Computed values

wurtzite InAs (space group P63mc), +1% uniaxial strain along [0001]
functional: PET-MAD-S 1.6 (machine-learned potential)
V/N: 28.6 Å^3/atom
expt.: unstrained InAs (F-43m): volume = 27.79 Å³/atom (diffraction)

Ba2IrRhNb2F2 (space group P-4m2)
functional: DFT-PBEsol
V/N: 24.4 Å^3/atom